Calculated properties

## anti-ReO3-type sodium nitride
PBEsol results
electronic DOS in a window of about ±0.2 eV centered on the Fermi energy: 0.701 states/eV per atom
mean Fermi speed: 1.270 10⁵ m/s
Voigt–Reuss–Hill shear modulus: 12.34 GPa
Young's modulus E in the Hill approximation: 31.40 GPa
elastic tensor component C11: 57.68 GPa
elastic tensor component C12: 5.67 GPa

## monoclinic strontium peroxide in C2/c, +2.25% [010]/[001] shear strain
HSE06 results
remark: doubtful: the differences between the cells may be largely numerical noise or rounding
effective mass of electrons: 0.91 m₀

## TaW2B4 in Immm
EV93 results
reflectivity at 589 nm: 68.44 %
n(589 nm): 2.701
k at 589 nm: 4.531
n(193 nm): 2.202
k at 193 nm: 2.219

## Cd2Zn3S3Te2 in R3m
r2SCAN+rVV10 results
E_form: -0.72 eV/atom

## monoclinic Hg2Pb3S2Te3 in Cm, ε_[010] = -1.6%, uniaxial
PBEsol results
a: 15.09 Å
lattice parameter b: 4.236 Å
c: 10.38 Å
density ρ: 8.646 g cm⁻³
mean NN distance: 2.831 Å
shortest center-to-vertex distance in the Te coordination polyhedron: 2.752 Å

## TaTcIrAl in P4/nmm
HSE06 results
computed band gap: 0.00 eV

## triclinic ordered Li2Si0.5Ge0.5S3 in P1
HSE06 results
effective mass of electrons: 1.18 m₀

## cubic Laves phase Cr2Nb, ε_[110] = +1%, uniaxial
PBEsol results
atomic volume: 13.5 Å³ per atom
experiment: unstrained Cr2Nb (Fd-3m): volume = 14.13 Å³/atom (diffraction)

## rhombohedral Lu2SeSi in R-3m
r2SCAN results
a: 4.006 Å
c: 19.89 Å
density ρ: 8.235 g cm⁻³
mean NN distance: 2.813 Å

## hexagonal N2TaW in P-6m2, -3.6% (0001) biaxial strain
PBEsol results
a: 2.783 Å
c: 5.861 Å
density ρ: 16.59 g cm⁻³
mean NN distance: 2.166 Å
shortest center-to-vertex distance in the N coordination polyhedron: 2.158 Å
first-shell N bond distance (max.): 2.191 Å

## cubic BCo6Hf2 in Fm-3m, +1.5% (001) biaxial strain
PBEsol results
atomic volume: 11.6 Å³ per atom

## trigonal GeS2Te2Ti in P-3m1
LDA results
electronic DOS in a window of about ±0.2 eV centered on the Fermi energy: 0.369 states/eV per atom

## cubic MnOSr3 in Pm-3m
PBEsol results
lowest Γ-point phonon frequency excluding acoustic modes (imaginary reported as negative): 83.29 cm-1

## rhombohedral HgS2Ti in R-3m
r2SCAN results
electronic DOS in a window of about ±0.2 eV centered on the Fermi energy: 0.224 states/eV per atom
mean Fermi speed: 2.675 10⁵ m/s

## Ti3GeN2 in P63/mmc, -2.25% biaxial strain in the (11-20) plane
MS0 results
computed band gap: 0.00 eV

## PtZn7 in Fm-3m
SevenNet-0 (machine-learned potential) results
remark: without LO-TO splitting
highest-frequency Γ mode without LO–TO splitting: 183 cm-1

## monoclinic strontium metatantalate in C2/m
HSE06 results
computed band gap: 5.75 eV
experiment: SrTa2O6 (orthorhombic, Pnma): band gap = 4.4 eV

## trigonal CaF6InV in P312, +2% uniaxial deformation along [0001], cell otherwise fixed
r2SCAN results
magnetic moment per atom: 0.22 μB per atom

## cubic F3GaV in Pm-3m
r2SCAN+rVV10 results
atomic volume: 13.8 Å³ per atom

## cubic Ag3Zn in Pm-3m, in the Ag3Hg lattice
PBEsol results
mean NN distance: 2.922 Å
average of the 12 shortest interatomic distances from the Zn site: 2.922 Å

## orthorhombic BaCu2S4Ti in I222, at 4.5 GPa
MACE-MPA-0 (machine-learned potential) results
atomic volume: 21.0 Å³ per atom

## triclinic C5H5N3O in P-1
HSE06+D3 results
computed min. direct gap: 3.929 eV

## hexagonal FePb in P6/mmm, ↑↑↓ spin order
PBEsol+SOC results
magnetic moment per atom: 0.30 μB per atom

## hexagonal Ni7Pt in P-6m2
PBEsol results
atomic volume: 11.1 Å³ per atom

## orthorhombic AuOSY in Cmme
B3LYP results
computed min. direct gap: 1.676 eV

## MnRh5Cu2 in I4/mmm
HSE06 results
atomic volume: 13.4 Å³ per atom

## In4Se3 in Pnnm
PET-MAD-S 1.6 (machine-learned potential) results
E_form: -0.57 eV/atom

## triclinic C6H12Se2 in P-1
r2SCAN+D3(BJ) results
effective mass of electrons: 2.63 m₀

## cadmium silicon phosphide chalcopyrite, -0.75% (001) biaxial strain
HSE06 results
effective mass of electrons: 0.33 m₀

## orthorhombic ordered GaP0.25As0.25Sb0.5 in Amm2
r2SCAN+rVV10 results
remark: doubtful: it includes the strain energy of another functional's geometry
E_form: -0.27 eV/atom

## monoclinic AsGaP3Sb3 in Pm
PBEsol results
electronic DOS in a window of about ±0.2 eV centered on the Fermi energy: 0.288 states/eV per atom

## B19 IrW, +2.25% [001]/[100] shear strain
HISS results
electronic DOS in a window of about ±0.2 eV centered on the Fermi energy: 0.473 states/eV per atom
mean Fermi speed: 6.436 10⁵ m/s